Simulation summary

r2SCAN+rVV10 gives MgMnTe2 in Imm2 a mean atomic volume of 25.2 Å³/atom.

DFT (r2SCAN) gives rhombohedral Sr2CoFeO6 in #166 a mean atomic volume of 11.4 Å³/atom.

r2SCAN+rVV10 gives orthorhombic RbBaPS4 in #62 a mean atomic volume of 27.5 Å³/atom.

r2SCAN+U predicts that triclinic Fe5O8 in #2 has a mean atomic volume of 10.2 Å³/atom.

DFT (r2SCAN) predicts that tetragonal MgHgSiS4 in #82 has a mean atomic volume of 24.2 Å³/atom.

PBE+U predicts that orthorhombic Cr2VWO8 in #71 has a mean atomic volume of 10.6 Å³/atom.

DFT (r2SCAN) gives trigonal RbPaF6 in #163 a mean atomic volume of 21.8 Å³/atom. In the lab, RbPaF6 (Cmme) shows a volume of 17.73 Å³/atom (diffraction).

r2SCAN+rVV10 gives tetragonal Ba2Cd in #123 a mean atomic volume of 47.7 Å³/atom. Measurements on Ba2Cd (I4/mmm) find a volume of 46.23 Å³/atom (diffraction).

DFT (PBE) predicts that orthorhombic lithium fluoroborate in #63 has a mean atomic volume of 11.1 Å³/atom. Experiment gives LiBF4 (P3121) a volume of 12.67 Å³/atom (200 K, diffraction).

hybrid DFT (HSE06) predicts that tetragonal Ca3BN3 in #123 has a mean atomic volume of 14.7 Å³/atom. As measured, it has a volume of 14.78 Å³/atom (diffraction).

DFT (r2SCAN) gives hexagonal MgRh6As4 in #187 a mean atomic volume of 15.2 Å³/atom. When MgRh6As4 (P-6m2) is measured, the volume is 15.03 Å³/atom (diffraction).

DFT (PBE) predicts that orthorhombic Ta3CoB4 in #71 has a mean atomic volume of 11.2 Å³/atom.

DFT (PBEsol) predicts that Ag3Au5S4 in R-3m has a mean atomic volume of 24.3 Å³/atom.

DFT (r2SCAN) predicts that LiLa2NiO5 in Ima2 has a mean atomic volume of 12.8 Å³/atom.

HSE06+D3 predicts that rhombohedral YOF in R-3m has a mean atomic volume of 12.8 Å³/atom. Experimentally, it has a volume of 13.10 Å³/atom (diffraction).

DFT (PBE) gives orthorhombic LaOsC2 in #38 a mean atomic volume of 15.5 Å³/atom.

r2SCAN+rVV10 predicts that tetragonal NbSiO4 in #141 has a mean atomic volume of 10.6 Å³/atom.

DFT (PBE) predicts that cubic EuAu in #221 has a mean atomic volume of 26.2 Å³/atom.

DFT (r2SCAN) predicts that hexagonal U3NbSb5 in #193 has a mean atomic volume of 25.7 Å³/atom.

r2SCAN+U gives monoclinic MnFeF6 in #15 a mean atomic volume of 12.6 Å³/atom.

r2SCAN+rVV10 predicts that tetragonal RbV2As2 in #139 has a mean atomic volume of 23.4 Å³/atom.

DFT (PBEsol) predicts that orthorhombic molybdenum mononitride in #62 has a mean atomic volume of 9.9 Å³/atom. As measured, MoN (P63mc) has a volume of 10.01 Å³/atom (diffraction).

DFT (r2SCAN) predicts that SrCaNi2O6 in P3m1 has a mean atomic volume of 11.7 Å³/atom.

DFT (r2SCAN) gives tetragonal Ba3Mn2Ni4P6 in #139 a mean atomic volume of 19.3 Å³/atom.

DFT (PBE) predicts that orthorhombic Cs2NaGaSb2 in #72 has a mean atomic volume of 38.8 Å³/atom.

DFT (PBE) gives rhombohedral NpOsPt in #160 a mean atomic volume of 18.4 Å³/atom.

r2SCAN+U+rVV10 gives orthorhombic Li2MnCl4 in #65 a mean atomic volume of 19.4 Å³/atom.

r2SCAN+U predicts that trigonal potassium pentavanadate in #157 has a mean atomic volume of 14.9 Å³/atom. Experimentally, it has a volume of 14.72 Å³/atom (100 K, diffraction).

r2SCAN+U gives monoclinic Li3CoMn2O6 in #5 a mean atomic volume of 8.9 Å³/atom.

DFT (PBE) predicts that hexagonal FeCoSn in #194 has a mean atomic volume of 14.4 Å³/atom.

DFT (r2SCAN) gives orthorhombic ZrTiB4 in #47 a mean atomic volume of 9.5 Å³/atom.

DFT (r2SCAN) gives hexagonal Fe3GaGe2 in #191 a mean atomic volume of 14.6 Å³/atom.